As1 Cs1 H2 O4 [P21/m, monoclinic] | B3LYP | calculated VBM–CBM gap: 5.85 eV
β-Si3N4 [P63/m, hexagonal], (0001) surface, t_film = 4.4 Å | HSE06@PBE | calculated VBM–CBM gap: 2.60 eV; vs expt.: bulk Si3N4 (amorphous): band gap 5.0 eV (298 K)
Al1 B1 P2, isolated sheet | DFT-PBEsol | calculated VBM–CBM gap: 1.65 eV
FeB-type HfSi [Pnma, orthorhombic], (1 0 0) surface, t_film = 10.2 Å | DFT-PBEsol | calculated VBM–CBM gap: 0.00 eV
rutile HfO2, (0 0 1) surface, t_film = 4.8 Å | DFT-r2SCAN | calculated VBM–CBM gap: 3.07 eV; vs expt.: bulk HfO2 (phase not stated): band gap 5.9 eV
In1 S1 [Pnnm, orthorhombic], (0 1 0) surface, t_film = 16.0 Å | DFT-PBE | calculated VBM–CBM gap: 0.00 eV; vs expt.: bulk In1 S1 (orthorhombic, Pnnm): band gap 2.07 eV (4.2 K)
inverse perovskite Ba3PbO | DFT-PBE | calculated VBM–CBM gap: 0.00 eV
SnGeSeTe [Amm2] | DFT-PBEsol | calculated VBM–CBM gap: 0.00 eV
Si3Ge2Sn [P3m1], (11-20) surface, 8.1 Å film, hydrogen-capped | DFT-HSE06 | calculated VBM–CBM gap: 1.83 eV
3R-WS2 [R3m], sheet, 5 layers | HSE06@PBE | calculated VBM–CBM gap: 1.41 eV; vs expt.: WS2 (R3m): optical gap 2.02 eV (film, 1 layer, photoluminescence band centre)
Bi1 Ge2 Sb1 Te5 [Cm, monoclinic] | DFT-HSE06 (remark: doubtful: the gap is so narrow that the bands may be crossed or inverted) | calculated VBM–CBM gap: 0.14 eV
Mg1 O4 Sn1 Zn1 [Imma, orthorhombic] | DFT (LDA) | calculated VBM–CBM gap: 0.96 eV
MoSeTe [P63mc], sheet, 3 layers | DFT-r2SCAN | calculated VBM–CBM gap: 0.18 eV
I3 Sr1 Tl1 [Cmcm, orthorhombic] | HSE06@PBE | calculated VBM–CBM gap: 4.11 eV
ordered Sn0.5Ge0.5O2 [Pmn21, orthorhombic] | DFT-HSE06 | calculated VBM–CBM gap: 2.82 eV
Ba1 Hf1 O6 Pb1 Zr1 [Pmmm, orthorhombic] | r2SCAN+rVV10 | calculated VBM–CBM gap: 3.93 eV